DFT results

With r2SCAN0, we obtain for PbCu2O2 (space group C2/c) a computed bandgap energy of 2.69 eV. Experimentally, it has a band gap of 1.7 eV (powder, optical measurement).

Calculations on K4Ge(P2S6)2 (space group No. 15) (at the r2SCAN+rVV10 geometry) with DD-RSH-CAM with spin-orbit coupling yield a computed bandgap energy of 4.19 eV. Experimentally, K4Ge(P2S6)2 (monoclinic) has a band gap of 3.0 eV (single crystal).